Computed values

r²SCAN gives monoclinic Sc<sub>3</sub>GeN<sub>3</sub> (space group #11) a volume of 13.2 Å³/atom.

r2SCAN+U+rVV10 predicts that CuAsO4 (space group Cmmm) has a density of 6.01 g/cm³.

r²SCAN gives cubic Sc<sub>6</sub>Sn<sub>2</sub>B (space group #225) a bulk modulus of 74 GPa.

PBEsol predicts that tetragonal MgPdCd<sub>2</sub> (space group #123) has a net moment of 0.00 μB/atom.

r2SCAN+U predicts that Mg3Fe8Ti(SO4)8F8 (space group P1) has a bulk modulus of 70 GPa.

rev-vdW-DF2 predicts that MgSnS3 (space group Cmc21) has an energy of formation of -0.83 eV/atom.

PBEsol gives Zr2GeIrTe2 (space group P-4m2) a bulk modulus of 110 GPa.

r²SCAN gives a (111)-oriented surface of tetragonal MnNi<sub>2</sub>Pt<sub>3</sub> (space group #123) a surface energy of 2.18 J/m2.

r²SCAN gives tetragonal BST50 (BaSrTi<sub>2</sub>O<sub>6</sub>) (space group #123) an energy of formation of -3.43 eV/atom.

HSE06 predicts that cubic Ag<sub>2</sub>ZnBr<sub>2</sub>Cl<sub>2</sub> (space group #216) has a calculated band gap of 3.00 eV.

r²SCAN predicts that a (20-21)-oriented surface of hexagonal Y<sub>3</sub>CuSiSe<sub>7</sub> (space group #173) has a surface energy of 0.61 J/m2.

r²SCAN predicts that orthorhombic Li<sub>2</sub>Al<sub>2</sub>SiAs<sub>4</sub> (space group #62) has an energy of formation of -0.53 eV/atom.

r2SCAN+rVV10 gives thallium indium disulfide-II a volume of 23.8 Å³/atom. Experimentally, it has a volume of 23.39 Å³/atom (diffraction).

r2SCAN+rVV10 predicts that monoclinic Rb<sub>16</sub>K<sub>16</sub>NaO<sub>8</sub>Cl<sub>15</sub> (space group #3) has a net moment of 0.00 μB/atom.

HSE06 predicts that CaTi4Sn3O12 (space group P4mm) has a calculated band gap of 2.23 eV.

r2SCAN+rVV10 gives orthorhombic ZnGaSbTe (space group #25) a net moment of 0.00 μB/atom.

r2SCAN+rVV10 predicts that trigonal Ba<sub>3</sub>PtSe (space group #156) has a volume of 41.4 Å³/atom.

r2SCAN+rVV10 gives monoclinic Y<sub>2</sub>Ge<sub>3</sub>Te<sub>6</sub> (space group #12) a net moment of 0.00 μB/atom.

r²SCAN predicts that Mo2ReGeSi5 (space group I4mm) has a volume of 13.5 Å³/atom.

r2SCAN+rVV10 gives Ba13B66 (space group P4/mmm) a volume of 12.1 Å³/atom.

r²SCAN predicts that trigonal MnCo<sub>2</sub>Si<sub>2</sub> (space group #164) has a shear modulus of 88 GPa and a Young's modulus of 228 GPa.

HSE06 predicts that monoclinic CuGa<sub>2</sub>O<sub>3</sub>(OH) (space group #14) has a calculated least direct gap of 2.96 eV.

r2SCAN+rVV10 predicts that tetragonal KSrAuTe (space group #123) has a shear modulus of 13 GPa and a Young's modulus of 35 GPa.

r²SCAN gives orthorhombic Sr<sub>2</sub>Ca<sub>3</sub>CdO<sub>6</sub> (space group #70) a density of 4.73 g/cm³, an energy above competing phases of 31 meV/atom and a cohesive energy of 5.11 eV/atom.